DFT results

DFT (PBEsol) gives TiSi3O8 (space group P-6m2) (P-6m2 order with 50% unlike pairs) a formation energy of -2.9 eV per atom.
DFT (PBEsol) gives Si3CGe2 (space group P3m1) (+2.25% biaxial strain in the (0001) plane, other dimensions held) (remark: doubtful) a density of states within about 0.2 eV of the Fermi level of 0.111 states/eV per atom.
SevenNet-0 (machine-learned potential) predicts that PrNi2B2C (space group I4/mmm) (+1.2% biaxial strain in the (110) plane) has a volume of 12 Å³ per atom.
DFT (PBEsol) gives Pb3ZrSn2O9 (space group P4/mmm) (on the lattice of Pb3ZrTi2O9) a mean electron effective mass of 0.28 electron masses.
SevenNet-0 (machine-learned potential) gives GaAlPSb (space group P3m1) an elastic constant C44 of 18.04 GPa.
GFN1-xTB (tight binding) gives zinc-blende GaN (space group F-43m) (+1% uniaxial strain along [111]) (remark: without LO-TO splitting) a highest zone-center phonon frequency of 408 cm⁻¹. In the lab, unstrained GaN (F-43m) shows a highest zone-centre phonon of 552 cm⁻¹.
LAK predicts that L21 Ru2FeSn has a net magnetic moment of 1.1 μB per atom. In experiments on it, the saturation moment per atom is 0.825 μB (Heusler, 77 K, in a field of 7 kOe).
r2SCAN meta-GGA gives Bi2TiAlO6 (space group P4/mmm) (remark: doubtful: it includes the strain energy of another functional's geometry) a formation energy of -2.1 eV per atom.
DFT (PBEsol) gives HfCrN2 (space group P-6m2) a formation energy of -1.0 eV per atom.
MACE-MPA-0 (machine-learned potential) predicts that AuCu3-type YSn3 (space group Pm-3m) (on the lattice of YIn3) has a bulk modulus of 81 GPa.
DFT-LDA predicts that RhCo2 (space group P-6m2) has a density of states within about 0.4 eV of the Fermi level of 1.162 states/eV per atom, a spin polarisation near the Fermi level of -25.25 % and a largest spin moment on one atom of 1.930 μB.
PBE+D3(BJ) predicts that CdIn2SnO4 (space group P-3m1) has a volume of 17 Å³ per atom.
PBEsol+U predicts that HfZr2TiO8 (space group P-4m2) (remark: doubtful) has a mean electron effective mass of 1.70 electron masses.
PBE0@PBE predicts that Ge3Si3N8 (space group R3) (-1.6% biaxial strain in the (10-10) plane) has a computed band gap of 5.5 eV.
DFT (PBE) predicts that Al2TaNbO8 (space group Cm) (-3% biaxial strain in the (001) plane, other dimensions held) has a mean distance to the nearest neighbour of 1.823 Å, a shortest distance from Al to its first shell of neighbours of 1.789 Å and a longest distance from Al to its first shell of neighbours of 1.903 Å.
PBEsol+D3(BJ) gives a freestanding sheet of InGaS2 a computed band gap of 2.3 eV.
r2SCAN meta-GGA gives Ti3Pt2NiGe3 (space group I-4m2) (+2.4% biaxial strain in the (001) plane) an energy relative to the unstrained cell of 11.84 meV/atom and a mean in-plane stress, positive in tension of 4.789 GPa.
DFT (PBE) gives TiZr2O6 (space group Immm) a lattice constant a of 3.577 Å, a lattice constant b of 5.028 Å, a lattice constant c of 10.60 Å, a density of 5.685 g/cm³, a mean distance to the nearest neighbour of 2.137 Å and a shortest distance from Zr to its first shell of neighbours of 2.180 Å.
DFT-LDA predicts that CaFe2O4-type CaCo2O4 has a formation energy of -2.0 eV per atom.
PET-OMat-S (machine-learned potential) gives Pd3Nb2S8 (space group Pbam) (-1.5% biaxial strain in the (001) plane) a volume of 21 Å³ per atom.
DFT (PBEsol) gives TaNbP2 (space group Pmm2) a lattice constant a of 3.289 Å, a lattice constant b of 3.320 Å, a lattice constant c of 5.698 Å, a density of 8.963 g/cm³ and a mean distance to the nearest neighbour of 2.521 Å.
rev-vdW-DF2 gives SnGe3S4 (space group Pm) (on the lattice of SnGe3Se4) a mean electron effective mass of 0.34 electron masses.
DFT (PBEsol) gives Ba2ZnO3 (space group C2/c) a mean electron effective mass of 0.36 electron masses.
revPBE gives WMo6C7 (space group Cm) a density of states within about 0.4 eV of the Fermi level of 0.221 states/eV per atom.
DFT (PBEsol) gives LiFe6Ge3Si (space group R3m) (-3.6% uniaxial strain along [0001]) (remark: doubtful: it includes the strain energy of another functional's geometry) an energy relative to the unstrained cell of -0.482 meV/atom.
r2SCAN meta-GGA gives ZrTi2NbSi8 (space group Pm) a shortest distance from Nb to its first shell of neighbours of 2.650 Å and a longest distance from Nb to its first shell of neighbours of 2.910 Å.
SCAN gives Zn5S4Se (space group I-4m2) a computed band gap of 2.5 eV.
DFT (PBE) predicts that Ni4GeSi (space group P-6m2) has a volume of 12 Å³ per atom.
PET-OMat-S (machine-learned potential) gives AgF (space group Pm-3m) (-2% biaxial strain in the (001) plane) a lowest optical phonon at the zone centre (negative if imaginary) of 131.2 cm⁻¹.
DFT (PBEsol) predicts that SiGe (space group Ama2) has a lattice constant a of 3.932 Å, a lattice constant b of 11.10 Å, a lattice constant c of 7.860 Å, a density of 3.899 g/cm³, a mean distance to the nearest neighbour of 2.382 Å and a shortest distance from Si to its first shell of neighbours of 2.366 Å.
DFT (PBEsol) predicts that Ta4WVC6 (space group P3m1) (-3.6% biaxial strain in the (0001) plane, other dimensions held) has a density of states within about 0.4 eV of the Fermi level of 0.353 states/eV per atom.
AM05 predicts that KPt2S3 (space group R-3m) (remark: doubtful: it includes the strain energy of another functional's geometry) has a formation energy of -0.7 eV per atom.